DFT results

Formula & Symmetry & System & Functional & Volume [Å^3/atom] & measured \\
\hline
D022 Al$_{3}$Ta & I4/mmm & -2% uniaxial strain along [110] & EAM (force field) & 16.8 & unstrained Al3Ta (I4/mmm): volume 15.75 Å³/atom (293 K, diffraction) \\
TiN & - & -1.5% biaxial strain in the (110) plane & MEAM (force field) & 9.3 & unstrained TiN (Fm-3m): volume 9.51 Å³/atom (diffraction) \\
FeInCs$_{2}$F$_{6}$ & Fm$\bar{3}$m & - & PBE+U & 20.2 & - \\
ScCuCl$_{4}$ & P2/m & - & PET-OMAD-S+D3(BJ) (machine-learned potential) & 20.3 & - \\
CaScMnO4 & P212121 & - & PBE+U & 13.6 & - \\
Zn$_{2}$SeTe & R3m & - & MS2 & 25.2 & - \\
WGe$_{2}$ & I4/mmm & at 3 GPa & PET-OMAD-S (machine-learned potential) & 14.7 & - \\
rock-salt PdH & - & -0.8% biaxial strain in the (001) plane & WC & 8.5 & unstrained PdH (Fm-3m): volume 8.52 Å³/atom (diffraction) \\
TiO2 & P6222 & at 6 GPa & SevenNet-0+D3(BJ) (machine-learned potential) & 18.2 & TiO2 (P42/mnm) at ambient pressure: volume 10.41 Å³/atom (diffraction) \\
Al$_{3}$InO$_{6}$ & R3 & - & GGA-PBEsol & 9.5 & - \\
Ga2InAlP4 & P3m1 & P3m1 order with 30% unlike pairs & GFN1-xTB (tight binding) & 23.0 & - \\
Pr11Mn4Hg9 & Cmmm & - & GGA-PBE & 26.7 & - \\